Computed values

Q: What does DD-PBE0 give for molecular O2 at an interstitial site in a-InGaZnO4 with a reduced density of 4.75 g/cm³ (at a void-edge site hosting molecular O2 (S = 1) at q = 0, one O coordinated to Zn at 2.49 Å and the other to no metal) (remark: a learned potential made the glass; not checked against measurements, and a related check on crystals missed; one site in one model)?
A: The U_eff is 0.87 eV.

Q: What does ωB97X-D3(BJ) give for gaseous SiFBr3 (name: tribromofluorosilane)?
A: The Si–F distance is 1.583 Å, the central atom–ligand distance d(Si–Br) is 2.175 Å, the Br-Si-Br bond angle is 111 degrees and the θ_Br-Si-F is 108 degrees.

Q: What does r2SCAN+rVV10 give for an anatase TiO2 supercell of 8 formula units with 1 Sc substituting for Ti and 1 Cl for O (most stable of the configurations tested, unstressed, P1 space group) (remark: not checked against measurements)?
A: The shortest unit-cell edge is 3.807 Å, the second-longest unit-cell edge is 3.894 Å, the longest lattice parameter is 9.662 Å, the formula-unit volume is 35.81 Å3 and the maximum atomic displacement from ideal positions is 0.86 Å.

Q: What does DFT-PBEsol give for zvyagintsevite (Pd3Pb)?
A: The lattice parameter a is 4.037 Å.
In the lab, Pd3Pb (Pm-3m) shows a = 4.031 Å (296 K, powder XRD).

Q: What does r2SCAN+rVV10 on rev-vdW-DF2 geometries give for an ordered monolayer of the carboxylic acid C3H6O2 (R-COOH → RCOO* + H*, R = ethyl, H* on a surface anion) on bare anatase TiO2(101) (2.58 molecules per nm², 1 per cell) (remark: this kind of calculation missed its lab check; such changes were mostly too negative)?
A: The change in work function after coating, taken as the vacuum-level step with band bending neglected is -1.56 eV.

Task: estimate the DD-r2SCAN result for Mo_i in 4H-SiC (P6_3mc, #186) (N↑ − N↓ equivalent to 2 μB at q = +2 and 1 μB at q = +1) (remark: the spin is unsure).
Answer: (+2/+1) defect level above the top of the valence band 1.02 eV and (+2/+1) defect level below the bottom of the conduction band 2.49 eV

Task: estimate the rev-vdW-DF2 result for the reaction Mo(CH2CHCH2)Cp(CO)2* + O* → Mo(CH2CHCH2)Cp(CO)* + CO2* on Mo(321) (remark: this method missed its lab check; the barrier may be far too high, as the path may not begin at the reactant's lowest pose; only an estimate, as no saddle converged).
Answer: activation barrier with respect to the separately adsorbed reactants 3.78 eV

Task: estimate the DFT-r2SCAN result for polar orthorhombic Hf0.5Zr0.5O2 (space group 29) with cation-site La at 6.25% and compensating O vacancies on 1.56% of the O sublattice (epitaxially strained to the (111) plane of the polar phase at 0% biaxial strain, in its own lowest-energy orientation, single Hf15Zr15La2O63 SQS) (remark: not checked against measurements).
Answer: energy relative to the polar o-phase (Pca2_1) film 0.0 meV per formula unit

Q: What does HSE06 on r2SCAN geometries give for a Ga atom (bonded to 5 O; 3.87 Å from the defect) at interstitial H (charge -1; as H on metal; nearest metals Ga at 1.5 Å, Ga at 2.5 Å, In at 2.5 Å, Ga at 3.0 Å and Ga at 3.2 Å) in amorphous indium gallium oxide with an atomic In:Ga ratio of 1:5 (remark: such values missed their lab check; a learned potential made the glass; usually not the lowest form at this charge; includes a lasting rearrangement of the glass)?
A: The NQCC C_Q for Ga-71 is -22.8 MHz.

Task: estimate the transition-state theory on ωB97M-V//r2SCAN+rVV10 result for Mo(CO)6 adsorbed on a full inhibitor layer of bis(dimethylamino)dimethylsilane (bound by SiMe2(NMe2)2 + H* → SiC4H12N* + C2H7N; 1.8 per nm²) on a-Al2O3 with a surface OH coverage of 7.2 per nm² (supercell area of 1.11 nm²) (remark: not checked against measurements; one patch of a glass that a learned potential made; the slab has a lower form; with estimated vibrations).
Answer: Arrhenius parameter E_a of molecular desorption at 250 °C 0.47 eV, log10[k_des,mol (s⁻¹)] at 150 °C 10.8, log10[k_des,mol (s⁻¹)] at 250 °C 11.9 and log10[k_des,mol (s⁻¹)] at 350 °C 12.6

Q: What does ωB97X-D3(BJ) give for gaseous NbF5⁻ (doublet, anion of: niobium pentafluoride)?
A: The shortest centre–ligand Nb–F bond distance is 1.892 Å, the longest center-to-ligand Nb–F distance is 1.984 Å, the smallest F–Nb–F valence angle is 89 degrees and the max. bond angle F-Nb-F is 178 degrees.

Q: What does r2SCAN+rVV10 give for the reaction H* + H* → H2(g) (recombinative desorption) at the two atoms of one dimer (Ge-H and Ge-H) on otherwise clean Ge0.875Sn0.125(001)-2×1, strained to the lattice of Ge (−1.9%) (2.56 nm² cell) (remark: one random arrangement of the alloy; other bonds change too; the surface rearranged as it relaxed)?
A: The ΔE_ZPE of activation is -0.11 eV and the ZPE contribution to the reaction energy, taken to the separated products is -0.13 eV.

Task: estimate the transition-state theory on r2SCAN+rVV10 result for the reaction [C2H3O2]* + Hf(NO3)4 → NO3* + [C2H3O2]Hf(NO3)3 at a full inhibitor layer of acetic acid (bound by AcOH + NH2* → C2H3O2* + NH3; 4.3 per nm²), less one molecule per cell, on a-Si3N4 with 4.3 NH2/nm² and 4.3 NH/nm² (1.16 nm² surface unit cell, gas-phase pressure of 10 Pa) (remark: not checked against measurements; from a constrained structure, not a true saddle; its edge-sharing tetrahedra may be unusually reactive; one patch of a glass that a learned potential made; the slab has a lower form; with estimated vibrations).
Answer: log10 of the pre-exponential factor for the reaction from the adsorbed state in s⁻¹ at 250 °C 13.1 and log10 of the rate constant from the adsorbed state in s⁻¹ at 250 °C -8.5

Task: estimate the HISS result for interstitial F in amorphous In-Ga oxide (In:Ga = 1:1) (at a site where it rests at charge -1 as a fluoride ion, with F bonded to In at 2.16 Å, In at 2.28 Å, Fermi level at the conduction band minimum, against ½F2) (remark: a learned potential made the glass; not checked against measurements; one site in one model).
Answer: E_form, charge state -1 -3.97 eV

Task: estimate the DFT-r2SCAN result for a Zn atom (bonded to 4 O at 1.93 to 2.05 Å) in amorphous indium zinc oxide with an atomic In:Zn ratio of 1:1 (non-defective cell, melt-quench realization 1) (remark: such values missed their lab check; a learned potential made the glass).
Answer: ⁶⁷Zn NQCC (C_Q) 22.4 MHz and quadrupolar asymmetry 0.67

Task: estimate the r2SCAN+rVV10 result for the etch reaction HfF4(s) + 2 H(Me2amd)(g) → HfF2(Me2amd)2(g) + 2 HF(g) (Me2amd = N,N'-dimethylacetamidinate) of bulk HfF4 (C2/c).
Answer: energy of the overall reaction per atom removed 3.37 eV

Task: estimate the transition-state theory on optB88-vdW//r2SCAN+rVV10 result for the reaction [C2H5S]* + Hf(NMe2)4 → NMe2* + [C2H5S]Hf(NMe2)3 (Hf(NMe2)4 = tetrakis(dimethylamido)hafnium) at a full inhibitor layer of ethanethiol (bound by EtSH → C2H5S* + ½ H2; 6.3 per nm²) on bare Ru(0001) slab (1.57 nm² surface unit cell, gas-phase pressure of 10 Pa) (remark: not checked against measurements; an inhibitor lifts off the surface, over an unknown barrier; from a constrained structure, not a true saddle; the final products' energy is unknown; with estimated vibrations).
Answer: log10 of the net rate per site in s⁻¹ at 150 °C, for this reaction in the absence of competing ones -50.5, log10 of the net rate per site in s⁻¹ at 250 °C, for this reaction in the absence of competing ones -42.1 and log10 of the net rate per site in s⁻¹ at 350 °C, for this reaction in the absence of competing ones -36.4

Task: estimate the rev-vdW-DF2 result for the ring-opening step cyclo[CCCHCHCHCH]* → CCHCHCHCHC* on the Si-terminated Mo3Si(110) surface (remark: not checked against measurements).
Answer: reaction energy relative to isolated adsorbed species, without coadsorbate interactions 0.32 eV

Q: What does HSE06 on r2SCAN geometries give for a Zn atom (neighbours O at 1.94, 1.94 and 1.99 Å; nearest metal Zn at 2.63 Å; 1.73 Å from the defect) at an O vacancy (charge +1; the missing O was bonded to 3 Zn; nearest metals Zn at 1.7 Å, Zn at 1.8 Å, Zn at 2.1 Å, Zn at 2.9 Å and Zn at 3.2 Å) in amorphous In-Zn oxide (In:Zn = 1:2) (remark: a learned potential made the glass; it may ionize in a larger cell; this form is never the stable one in HSE06)?
A: The N_s↑ − N_s↓ in the atom's PAW sphere is 0.057 electrons, the p-orbital spin population in the atom's PAW sphere is 0.056 electrons and the d-orbital spin population in the atom's PAW sphere is 0.007 electrons.

Task: estimate the ωB97X-D3(BJ) result for the vapor-phase conversion of NbBr5 and BH3 into NbHBr4 and BH2Br by exchange of ligands.
Answer: Nb–H internuclear separation for the new bond in the first-listed product 1.69 Å, Nb-H Mayer BO (bond formed, product 1) 0.94, Hirshfeld charge of Nb in the first product 0.59 e, new B–Br bond length in the second product 1.89 Å, Mayer bond order of the second product's new boron–bromine bond 1.34 and Hirshfeld charge of the boron atom in the second product 0.15 e

Task: estimate the HSE06 on r2SCAN geometries result for a Zn atom (bonded to 4 O; 3.14 Å from the defect) at an O vacancy (charge +2; the missing O was bonded to 1 Ga and 2 Zn; nearest metals Ga at 1.9 Å, Zn at 2.9 Å, Ga at 2.9 Å, Zn at 3.0 Å and Zn at 3.1 Å) in amorphous gallium zinc oxide with an atomic Ga:Zn ratio of 2:1 (remark: such values missed their lab check; a learned potential made the glass; the sign means little, as η is near 1).
Answer: ⁶⁷Zn NQCC (C_Q) -36.9 MHz

Q: What does r2SCAN+rVV10 give for the band of the rock of CH3 bonded to N (the 3rd highest in wavenumber of 3 such; 2 modes per cell) at the reacting site after the step O-Hf(C5H5)(NMe2)2* → O-HfH(C5H5)(NMe2)* + MeN=CH2 (earlier: HfCp(NMe2)3 binds at O-H and loses NMe2 as HNMe2) on (101) surface of α-cristobalite SiO2 with 4.9 Q³ silanols/nm² (simulation cell of 1.6 nm²) (remark: such values missed their lab check in r2SCAN+rVV10; the product may have lower forms)?
A: The harmonic freq. (intensity-weighted avg.) is 1081 1/cm and the harmonic wavenumber after deuteration (H → D) is 831 1/cm.

Task: estimate the DFT-r2SCAN result for O-site F in amorphous In-Ga mixed oxide ([In]:[Ga] = 3:1) (at an O site with original bond lengths of 1.84 and 1.88 Å (Ga–O) and 2.18 Å (In–O), E_F at the CBM, relative to ½F2 and ½O2) (remark: a learned potential made the glass; not checked against measurements; one site in one model; in a larger cell the conduction band may take its electrons).
Answer: E_form, charge state -1 1.21 eV

Q: What does HSE06 ΔSCF on r2SCAN+rVV10 geometries give for a surface O atom (bonded to 2 Hf, and to Hf of the adsorbate; 0.9 Å below the adsorbate-free surface's top heavy atom) beside reacted HfCp(NMe2)3 (split into C9H17HfN2 (on O) and C2H7N (with H from the slab, with no bond to the surface)) on amorphous HfO2 surface at a coverage of 6.7 OH per nm² (adsorbate coverage of 0.84 per nm²) (remark: its lab check passed, but had no case like this; one small patch, and a learned potential made the glass; other products may be lower)?
A: The oxygen 1s ionisation energy referred to the adsorbate-free surface's vacuum level after calibration against a single measured line is 534.27 eV and the E_B(O 1s) − E_B(substrate O 1s) is -0.08 eV.

Task: estimate the r2SCAN+rVV10 result for the reaction H2 → H* + H* on Cu native-oxide surrogate, Cu2O(100) with 5.6 bridging OH per square nanometer (supercell area of 1.43 nm²).
Answer: H–O separation at the saddle point for the bond that forms 1.11 Å, H–Cu separation at the saddle point for the bond that forms 1.53 Å, H-H separation in the transition state, bond broken in the reaction 1.19 Å and lower bound for the imaginary normal-mode frequency of the first-order saddle point 209 1/cm

Q: What does ωB97M-V//ωB97X-D3(BJ) give for the gas-phase dissociative electron attachment e⁻ + Rh(O)H2 → Rh(O)H + H⁻ (remark: not checked against measurements)?
A: The thermochemical threshold at 0 K is 1.69 eV.

Task: estimate the r2SCAN ΔSCF on r2SCAN+rVV10 geometries result for a Si atom (in ClSi; bonded to Cl, and to 3 Rh of the surface) of reacted SiCl2 (split into ClSi (on Rh) and Cl (on Rh)) on Rh(111) (clean surface) (adsorbate coverage of 1.01 per nm²) (remark: not checked against measurements; other products may be lower).
Answer: ΔE_B(Si 2p3/2) relative to Si bound to 2 Cl in SiCl2(g), with the adsorbate-free work function φ added to the Fermi-referenced E_B -4.50 eV, initial-state component of the Si 2p3/2 XPS chemical shift with respect to Si coordinated by 2 Cl in gaseous SiCl2, after addition of the adsorbate-free substrate's work function -0.63 eV and core-hole relaxation component of the silicon 2p3/2 binding energy shift relative to Si bonded to 2 Cl in an isolated SiCl2 molecule, vacuum-aligned by adding the work function of the adsorbate-free slab -3.87 eV

Task: estimate the r2SCAN+rVV10 + harmonic transition-state theory on rescaled rev-vdW-DF2 geometries and vibrations result for H diffusion toward the bulk at the Al-terminated RuAl(100) surface (the most weakly bound atom of an adsorbed layer of 9.8 H atoms/nm² (7 per cell), with the others left on the surface, from its most stable site on the surface to that up to 2.15 Å deep, no tunneling) (remark: not checked against measurements).
Answer: log10 k (k in s⁻¹) at 200 °C 0.8, log10 k (k in s⁻¹) at 300 °C 2.9 and log10 k (k in s⁻¹) at 400 °C 4.4

Task: estimate the r2SCAN + transition-state theory with r2SCAN vibrations result for Zr_i in zirconium silicide (ZrSi2) (Cmcm, #63) (remark: this method missed its lab check on diffusion in compounds; a lower path may exist).
Answer: log10 D_d ∥ b (defect diffusivity in cm²/s, T = 300 °C) -37.5

Q: What does r2SCAN with a full core hole give for an O atom (neighbours Zn at 1.89 Å (which has 4 O), Zn at 1.98 Å (5 O), In at 2.13 Å (6 O), In at 2.22 Å (4 O); 3.19 Å from the defect) at an O vacancy (charge 0; the missing O was bonded to 2 In and 2 Zn; nearest metals Zn at 1.5 Å, In at 1.9 Å, In at 2.4 Å, Zn at 2.6 Å and Zn at 3.0 Å) in amorphous indium zinc oxide with an atomic In:Zn ratio of 1:3 (broadening = 1 eV, energy calibrated to expt. ZnO peak) (remark: such values missed their lab check; a learned potential made the glass; it may ionize in a larger cell; includes a lasting rearrangement of the glass)?
A: The leading-edge position of the O K-edge XAS at σ_abs = 0.25 Mb is 531.68 eV, the centroid energy of the O K-edge absorption spectrum between 528 and 548 eV is 538.67 eV, the oxygen K-edge absorption peak energy (1st of 2 peaks) is 537.9 eV and the hν at the 2nd of 2 O K-edge absorption maxima is 545.6 eV.

Task: estimate the DFT-PBEsol result for Ge (Fd-3m, #227) (sheared along [11-2] on the (111) plane with hydrostatic pressure held at 8 GPa, remaining stresses relaxed, stress and strain referenced to the hydrostatically compressed crystal).
Answer: shear force per unit deformed area at 21% shear strain 4.13 GPa, shear force per unit deformed area at 22.8% shear strain 4.06 GPa and shear force per unit deformed area at 24.5% shear strain 3.93 GPa

Task: estimate the harmonic transition-state theory on optB88-vdW//rev-vdW-DF2 result for the reaction P2* → 2 P* on Al-terminated θ-CuAl2(001) (remark: the same calculation in rev-vdW-DF2 missed its lab check on barriers; the surface itself rearranges).
Answer: decadic logarithm of the forward rate coefficient in s⁻¹ at 200 °C 9.6, decadic logarithm of the forward rate coefficient in s⁻¹ at 300 °C 10.1 and decadic logarithm of the forward rate coefficient in s⁻¹ at 400 °C 10.5